{"formula": "Hf3N4", "sg": "C2/m", "xc": "PBEsol", "bulk modulus B_0 [GPa]": 214, "lab value": "Hf3N4 (I-43d): bulk modulus = 227 GPa (powder, compression measurements)"}
{"formula": "HgCs2Te2", "sg": "I4/mmm", "xc": "HSE06", "unit-cell parameter a [Å]": 5.569, "cell length c [Å]": 18.81, "mass density [g cm⁻³]": 4.109, "mean nearest-neighbour distance [Å]": 3.117}
{"formula": "RbBrF2", "sg": "R-3m", "xc": "r2SCAN", "remark": "without LO-TO splitting", "highest phonon wavenumber at q = 0 (without LO–TO splitting) [cm^-1]": 456}
{"formula": "Cu2MgGeTe4", "sg": "I-42m", "case": "8 GPa", "xc": "PET-OMat-S (machine-learned potential)", "remark": "without LO-TO splitting", "highest phonon wavenumber at q = 0 (without LO–TO splitting) [cm^-1]": 308}
{"formula": "NbO-type WN", "case": "biaxially strained by +1% in the (001) plane", "xc": "r2SCAN", "V/N [Å³/atom]": 11.7, "lab value": "unstrained WN (P-6m2): volume = 10.23 Å³/atom (diffraction)"}
{"formula": "WTi4", "sg": "I4/m", "xc": "PBEsol", "lowest zone-center optical phonon frequency (negative if imaginary) [cm^-1]": 96.69}
{"formula": "Mg2SrH6", "sg": "P-31m", "xc": "PBEsol", "calculated energy gap [eV]": 2.67}
{"formula": "AlB2-type BaGa2", "sg": "P6/mmm", "xc": "GAM", "lowest zone-center optical phonon frequency (negative if imaginary) [cm^-1]": 69.34}
{"formula": "VNb2N3", "sg": "Amm2", "xc": "SOGGA", "average DOS within approximately ±0.2 eV of the Fermi level [states/eV per atom]": 0.165}
{"formula": "NbTaSi3C5", "sg": "P3m1", "case": "1.5 GPa", "xc": "PBEsol", "electrical resistivity at 300 K [micro-ohm cm]": 141.6}
{"formula": "ZnMgO2", "sg": "R3m", "case": "biaxially strained by -2% in the (0001) plane", "xc": "rigid-ion Morse (force field)", "V/N [Å³/atom]": 11.6}
{"formula": "Ga3InN4", "sg": "P-4m2", "xc": "HSE06", "calculated energy gap [eV]": 2.05, "lab value": "In0.25Ga0.75N (alloy, wurtzite, P63mc): band gap = 2.71 eV (film, spectroscopic ellipsometry)"}
{"formula": "GdTlS2", "sg": "R-3m", "xc": "r2SCAN", "V/N [Å³/atom]": 26.8}
{"formula": "Cu2Ir3La", "sg": "P6/mmm", "xc": "r2SCAN", "enthalpy of formation [eV/atom]": -0.37}
{"formula": "B3GaP4", "sg": "P3m1", "xc": "r2SCAN+D4", "average DOS within approximately ±0.2 eV of the Fermi level [states/eV per atom]": 0.058}
{"formula": "Si3CO8", "sg": "C2", "xc": "LDA", "hole effective mass m_h* harmonically averaged over directions [m_0]": 2.099, "maximum phonon frequency at Γ (simulation cell) [cm^-1]": 1186, "ΔE_mix vs. P41212 SiO2 and P41212 CO2 [meV per atom]": 28.50}
{"formula": "AuNaC2", "sg": "P4/mmm", "xc": "HSE06", "calculated lowest direct band-gap energy E_dir [eV]": 2.242}
{"formula": "Ga2Cu2Te3S", "sg": "C2", "xc": "HSE06", "enthalpy of formation [eV/atom]": -0.48}
{"formula": "ZrSr6O8", "sg": "Fm-3m", "case": "uniaxially strained by +1.5% along [111]", "xc": "HSE06", "calculated energy gap [eV]": 5.24}
{"formula": "AlZnAu4Zr2", "sg": "P-3m1", "xc": "PBEsol", "C33 [GPa]": 277.8, "C44 [GPa]": 51.86, "Poisson's ratio (Voigt–Reuss–Hill average)": 0.336, "polycrystalline longitudinal sound velocity [km s⁻¹]": 4.295, "speed of sound (shear waves, polycrystal) [km s⁻¹]": 2.135, "elastic-constant Debye temperature T_D [K]": 272.0}
{"formula": "BiTlMg", "sg": "F-43m", "xc": "PBEsol", "bulk modulus B_0 [GPa]": 38}
{"formula": "GaBi3P4", "sg": "Pm", "xc": "r2SCAN", "mean distance between the bismuth site and the 4 closest atoms [Å]": 2.825}
{"formula": "GeSc2Te4", "sg": "R-3m", "case": "+1.5% biaxial strain in the (0001) plane", "xc": "HSE06", "calculated lowest direct band-gap energy E_dir [eV]": 1.527}
{"formula": "Ga4PAs2Sb", "sg": "I-4", "case": "uniaxially strained by -3% along [110]", "xc": "HSE06", "remark": "without LO-TO splitting", "highest phonon wavenumber at q = 0 (without LO–TO splitting) [cm^-1]": 354}
{"formula": "Zr2SiGeO8", "sg": "I-4m2", "case": "biaxially strained by -1% in the (110) plane", "xc": "r2SCAN", "energy difference ΔE with respect to the unstrained lattice [meV per atom]": 2.280, "average in-plane stress (tensile positive) [GPa]": -3.231}
{"formula": "KLiZnSe2", "sg": "I-4m2", "xc": "r2SCAN", "remark": "doubtful", "hole effective mass m_h* harmonically averaged over directions [m_0]": 0.940}
{"formula": "InAgC4N4", "sg": "P-43m", "case": "3 GPa", "xc": "PBEsol", "remark": "without LO-TO splitting", "highest phonon wavenumber at q = 0 (without LO–TO splitting) [cm^-1]": 2299}
{"formula": "Zn5Si", "sg": "P-62m", "xc": "PBEsol", "average DOS within approximately ±0.2 eV of the Fermi level [states/eV per atom]": 0.277, "direction-averaged Drude plasma frequency [eV]": 8.686, "intraband plasma frequency ω_p (E ∥ ab) [eV]": 8.059, "ω_p ∥ c [eV]": 9.821, "bulk resistivity × MFP, directional mean [10⁻¹⁶ Ω m²]": 7.913, "bulk resistivity × MFP, basal plane [10⁻¹⁶ Ω m²]": 8.958}
{"formula": "RuRh3", "sg": "P4/mmm", "xc": "PBEsol", "enthalpy of formation [eV/atom]": 0.01}
{"formula": "Ti2Ba3O6", "sg": "I4/mmm", "xc": "r2SCAN", "remark": "without LO-TO splitting", "highest phonon wavenumber at q = 0 (without LO–TO splitting) [cm^-1]": 573}
{"formula": "AlAg4", "sg": "Immm", "xc": "PBEsol", "mass density [g cm⁻³]": 9.324, "mean nearest-neighbour distance [Å]": 2.807, "unit-cell parameter a [Å]": 2.903, "lattice constant b [Å]": 3.890, "cell length c [Å]": 14.46, "mean distance between the silver site and the 12 closest atoms [Å]": 2.855}
{"formula": "HgBe3S2Se2", "sg": "Pmm2", "xc": "HSE06", "calculated lowest direct band-gap energy E_dir [eV]": 2.454}